Simulation summary

Within r2SCAN+rVV10, ordered Cs0.75Na0.25NbO3 (#229) is found to have a volume of 13.5 Å³/atom. Within PBEsol, In2AlAs3 (I4/mmm) is found to have a volume of 21.2 Å³/atom. Within PBEsol, TaZn7 (#225) is found to have a volume of 14.6 Å³/atom. C20H16Br2 (#2) (at 1.5 GPa) was studied in PET-OMat-S+D3(BJ) (machine-learned potential), where its volume equals 9.3 Å³/atom. Measurements on C20H16Br2 (P-1) at ambient pressure find a volume of 10.60 Å³/atom (133 K, diffraction).